Q: What does DFT (PBEsol) give for Ba2ZrSnO6 in P4/mmm (remark: without LO-TO splitting)?
A: The top zone-centre optical mode is 714 cm^-1.

Q: What does PBE+D3(BJ) give for CdSnO2 in P4mm, No. 99?
A: The unit cell dimension a is 3.935 Å, the c-axis lattice parameter is 4.352 Å, the ρ_calc is 6.483 g/cm³ and the mean nearest-neighbour distance is 2.207 Å.

Q: What does DFT (LDA) give for CdZnW2O8 in P2, No. 3 (-1.5% uniaxial strain parallel to [010])?
A: The longest Zn–neighbour distance in the first coordination sphere is 2.200 Å and the mean transverse strain ε_trans is 0.496 %.

Q: What does DFT (r2SCAN) give for Pb6S5Se in P-6m2, No. 187?
A: The formation energy is -0.6 eV per atom.

Q: What does PBE+D3(BJ) give for WMo3S3Se5 in P3m1, No. 156 (ε_biax = -2.4% in the (0001) plane)?
A: The (0001) out-of-plane strain is 0.936 %.

Task: estimate the AM05 result for ZrNbN2 in P4/mmm (+3.6% biaxial strain in the (001) plane, other dimensions held).
Answer: calculated band gap E_g 0.0 eV

Q: What does RPBE give for α-CsPbI3 in Pm-3m?
A: The calculated direct band gap is 1.792 eV.

Measurements on TiAl2 (Cmmm) find a volume of 16.09 Å³/atom (diffraction).
Task: estimate the MEAM (force field) result for ZrGa2-type TiAl2.
Answer: volume 16 Å³ per atom

Q: What does MACE-MPA-0+D3(BJ) (machine-learned potential) give for Ga4TeSe2S in P3m1, No. 156?
A: The G_H is 16.88 GPa, the polycrystalline Young's modulus (Hill) is 42.87 GPa, the elastic constant C11 is 70.65 GPa, the elastic constant C12 is 20.38 GPa, the elastic constant C13 is 13.50 GPa and the elastic constant C33 is 49.07 GPa.

Q: What does hybrid DFT (HSE06) give for a 2D sheet of GeBiSbTe4?
A: The calculated direct band gap is 0.818 eV.

As measured, Zn (P63/mmc) has a volume of 15.21 Å³/atom (diffraction).
Q: What does SevenNet-l3i5 (machine-learned potential) give for hexagonal close-packed zinc metal?
A: The volume is 15 Å³ per atom.

Task: estimate the MACE-MPA-0 (machine-learned potential) result for MnPtGe in P42/mmc, No. 131.
Answer: B_0 121 GPa

Task: estimate the GFN1-xTB (tight binding) result for HfSi4C5 in Cm, No. 8.
Answer: Debye temperature Θ_D from the average sound velocity 614.6 K

When TiO2 (P42/mnm) is measured, the volume is 10.39 Å³/atom (diffraction).
Q: What does DFT (r2SCAN) give for titanium(IV) oxide (TiO2) in Fd-3m, No. 227?
A: The volume is 24 Å³ per atom.

In experiments on MnSi (P213), the ordered moment is 0.4 μB (cubic B20, for Mn, 0 K).
Task: estimate the DFT (PBE) result for B20 manganese silicide.
Answer: electronic density of states near the Fermi level (within about 0.2 eV) 0.657 states/eV per atom, spin polarization P close to the Fermi level -35.82 % and largest atomic spin magnetic moment 0.909 Bohr magnetons

Task: estimate the DFT (r2SCAN) result for GaBC in P-6m2, No. 187.
Answer: electronic density of states near the Fermi level (within about 0.2 eV) 0.250 states/eV per atom and mean magnitude of the group velocity on the Fermi surface 7.870 10⁵ m/s